First-principles data

crystal & symmetry & system & measured & method & remark & result \\
\hline
K1 O1 P1 Rb2 S3 & Cm & - & - & r²SCAN & - & formation energy per atom -1.46 eV per atom \\
Sc1 Se1 Te1 Y1 & R3m & - & - & r²SCAN & - & total magnetic moment per atom 0.00 μB per atom \\
Au1 S2 Tl1 & I-42d & - & - & r²SCAN with spin-orbit coupling & - & E_inv (r2SCAN, negative for inverted bands) -1.45 eV \\
Ba1 In2 Sb2 & P6_3/mmc & - & - & r²SCAN+rVV10 & only rough, in a semimetal & ωp,mid/ωp,max (principal values) 0.35 \\
Ba1 Li1 P1 & P-6m2 & - & - & r²SCAN+rVV10 & - & ρ 3.87 g cm⁻³; energy above the lowest-energy combination of other phases 38 meV per atom; E_coh 3.54 eV per atom \\
La1 Pd1 Si1 & P-6m2 & - & - & PBEsol & - & logarithmic average phonon frequency ω_log 11.8 meV; clean-limit London penetration depth 66 nm; superconducting coherence length in the clean limit 37 nm; relative width of the superconducting gap distribution on the Fermi surface 41 %; λep⟨(ħω)²⟩ 235 meV² \\
P4 Pd1 Si5 & I-4 & - & - & r²SCAN+rVV10 & - & calculated minimum direct band gap 1.11 eV \\
Cd1 S4 Si1 Sr1 & Ama2 & - & - & r²SCAN & - & total magnetic moment per atom 0.00 μB per atom \\
Li2Ag & P-3m1 & - & - & r²SCAN & - & calculated bandgap energy 0.00 eV \\
LaI5 & P21212 & - & - & G0W0 with spin-orbit coupling & - & calculated bandgap energy 1.97 eV \\
In1 Li1 Mg4 Sn1 & P4/mmm & - & - & PBEsol & - & shear modulus μ 22 GPa; Young's modulus 55 GPa \\
Ge2 Sb2 Te5 & Cm & - & - & r²SCAN+D4 with independent particles and r²SCAN+D4's gap, where absorption reaches 1 per μm & - & photon energy at α = 1 × 10⁴ cm⁻¹ 0.75 eV \\
K1 O2 Sb1 & C2/c & - & - & HSE06 & - & calculated minimum direct band gap 2.82 eV \\
NiAs-type ScTe & P63/mmc & - & - & r²SCAN & - & total magnetic moment per atom 0.00 μB per atom \\
Ca2 O6 Sb1 Sc1 & R3 & - & - & r²SCAN, for one domain at 0 K & - & absolute value of the piezoelectric charge constant d33 along the c axis 30.0 pC/N \\
RbZn2(BO3)Br2 & R32 & - & optical gap = 5.79 eV (UV absorption edge) & DD-r²SCANH with spin-orbit coupling & - & calculated bandgap energy 7.28 eV \\
K2 S2 Te1 & Cmc2_1 & start: r²SCAN & - & GW (G0W0 from r²SCAN) & - & calculated bandgap energy 2.34 eV \\
Ge2 Pd1 Pt1 Se2 & P2_1 & - & - & LDA & - & ρ 9.39 g cm⁻³ \\
Au1 In1 O2 & I-42d & - & - & PBEsol & - & calculated bandgap energy 0.00 eV \\
Ag1 Cd1 Se2 Tl1 & P3m1 & - & - & r²SCAN+rVV10 & without LO-TO splitting & highest-frequency Γ mode without LO–TO splitting 156 cm^-1 \\
beta-MgH2 & Pa-3 & temperature: 300, carriers: holes, doping: 19 & - & r²SCAN & - & valence-band deformation potential 1.5 eV; clamped-ion permittivity ε∞ used for AMSET transport calculations 4.1 \\
PbHg2I3Cl3 & R3 & - & - & r²SCAN+rVV10 & - & ρ 6.29 g cm⁻³; energy above the lowest-energy combination of other phases 113 meV per atom; E_coh 2.11 eV per atom \\
In1 N1 O1 Sr1 & R3m & - & - & r²SCAN & - & ρ 6.50 g cm⁻³; E_coh 4.28 eV per atom \\
Co1 Ge2 H6 Mg6 & Immm & - & - & r²SCAN & - & largest atomic magnetic moment 0.56 Bohr magnetons; net magnetization 0.00 T; absolute spin polarisation at the Fermi level 0.0 %; energy of the lowest non-ferromagnetic order relative to the ferromagnetic state -23.5 meV per magnetic atom \\